When Nb2VN3 (P-3m1) (at 6 GPa) is calculated with PET-MAD-S 1.6 (machine-learned potential), the average volume per atom is 9.9 Å³/atom.

We ran DFT (LDA) on manganese monosilicide (P6₃/mmc) (started as NiAs type) and found that its average volume per atom is 11.0 Å³/atom. In experiments on MnSi (P213), the volume is 11.82 Å³/atom (diffraction).